Calculated properties

Compound  Symmetry  System  expt.  Method  Computed minimum direct energy gap [eV]
NbNO  I41md  (100) surface, 7.8 Å film  NbNO (P21/c): band gap = 2.3 eV (film, 40 nm, (100) face, absorption edge from transmittance and reflectance)  PBEsol  1.539
anatase HfO$_2$  -  -  HfO2 (monoclinic, P21/c): smallest direct gap = 5.61 eV (powder, 300 K, diffuse reflectance)  HSE06@PBE  6.572
GeSiO4  P2/c  -  -  RPBE  2.909
3R-MoS$_2$  -  two-dimensional crystal, 3-layer  -  r2SCAN+D3(BJ)  1.693
Al$_2$InGaTeSe$_3$  Cm  -  -  HSE06@PBE  1.803
Al$_2$NP(11-20) slab  P3m1  thickness t = 3.5 Å  -  SCAN  3.058
LiCl  P63mc  -  LiCl (Fm-3m): band gap = 9.5 eV (approximate, exciton absorption not clearly separated, optical absorption)  vdW-DF-cx  5.882
Ta$_2$O$_5$(010) slab  Cmmm  thickness t = 6.6 Å  bulk Ta2O5 (Amm2): band gap = 4.0 eV (powder, diffuse reflectance)  PBE0@PBE  5.387
orthorhombic tridymite (SiO2)  C2221  (110) surface, 8.8 Å film  bulk SiO2 (P42/mnm): optical gap = 8.75 eV (single crystal, 290 K, optical absorption threshold)  HSE06@PBE  4.574
BaSnO2  P21/c  -  -  HSE06@PBE  2.223
β-GaSe  -  two-dimensional crystal, 2-layer  bulk GaSe (P63/mmc): smallest direct gap = 1.97 eV (powder, diffuse reflectance)  r2SCAN+D4  2.024
PbSnSeTe(11-20) slab  R3m  thickness t = 6.7 Å  -  HSE06@PBE  1.147